Simulation summary

At the PET-OMAD-S (machine-learned potential) level, TiNbMo2 in Fm-3m shows a bulk modulus of 180 GPa.

At the SevenNet-0 (machine-learned potential) level, GaHf4P in #97 shows a bulk modulus of 145 GPa.

According to PET-OMat-S (machine-learned potential), HgCd2STe2 in #156 has a bulk modulus of 38 GPa.

According to MACE-MPA-0+D3(BJ) (machine-learned potential), MgVO2 in C2/m has a bulk modulus of 183 GPa.

According to GGA-PBEsol, PbLiNa2 in #216 has a bulk modulus of 20 GPa.

At the PET-OMat-S (machine-learned potential) level, LaCuGe2 in R-3m shows a bulk modulus of 79 GPa.

At the GGA-PBEsol level, Al2Ta3Ti3C4 in #164 shows a bulk modulus of 198 GPa.

According to MACE-MPA-0 (machine-learned potential), WHf3CN3 in #38 has a bulk modulus of 278 GPa.

At the GGA-PBEsol level, Al4NbHf in #216 shows a bulk modulus of 135 GPa.

According to r²SCAN, Ir3CoTi2 in #166 has a bulk modulus of 261 GPa.

At the MACE-MPA-0 (machine-learned potential) level, ordered Mo0.4W0.6C in #38 shows a bulk modulus of 434 GPa.

At the PET-OMAD-S (machine-learned potential) level, ordered Ta2W0.5Mo0.5Cu in #38 shows a bulk modulus of 204 GPa.

At the GGA-PBEsol level, Au2Te2S in #12 shows a bulk modulus of 23 GPa.

At the GGA-PBEsol level, Sc4GaAlN6 in Amm2 shows a bulk modulus of 211 GPa.

According to GAM, Cd3BeTeS3 in #160 has a bulk modulus of 47 GPa.

At the rVV10 level, SiBiSe3 in P-31m shows a bulk modulus of 28 GPa.

At the PET-OMat-S+D3(BJ) (machine-learned potential) level, Al3Co3V2NbLi3 in #44 shows a bulk modulus of 149 GPa.

At the PET-OMAD-S (machine-learned potential) level, RuMoV2 in #123 shows a bulk modulus of 238 GPa.

According to HSE, CaNi2GaSi in I4mm has a bulk modulus of 89 GPa.

According to PET-OMat-S (machine-learned potential), Al3Mn4Si in #123 has a bulk modulus of 154 GPa.

At the r²SCAN level, orthorhombic Ga2Se3 in Imm2 shows a bulk modulus of 34 GPa. In experiments on Ga2Se3 (Cc), the bulk modulus is 51 GPa (powder, high-pressure X-ray diffraction).

At the HSE level, SrGaInS4 in P4/nbm shows a bulk modulus of 34 GPa.

According to r²SCAN, SnGdN in #129 has a bulk modulus of 43 GPa.

At the HSE level, PbMg2Se4 in #121 shows a bulk modulus of 23 GPa.

According to GGA-PBEsol, MnKF2Cl2 in #123 has a bulk modulus of 50 GPa.

According to GGA-PBEsol, Ag2Au2ZrScMg2 in #115 has a bulk modulus of 105 GPa.

At the rigid-ion Morse (force field) level, Sr3Mg2CoO6 in C2 shows a bulk modulus of 78 GPa.

According to GGA-PBEsol, BaMgGa2Al in I-4m2 has a bulk modulus of 50 GPa.

At the PET-OMat-S (machine-learned potential) level, YRh3Al2 in P6/mmm shows a bulk modulus of 142 GPa.

According to PET-OMAD-S (machine-learned potential), SnHgAg2Te4 in #121 has a bulk modulus of 41 GPa.

At the HISS level, GeSi3C3Sn in #38 shows a bulk modulus of 161 GPa.

According to GGA-PBEsol, ordered Ga0.25Al0.75Sb0.5As0.5 in #25 has a bulk modulus of 61 GPa.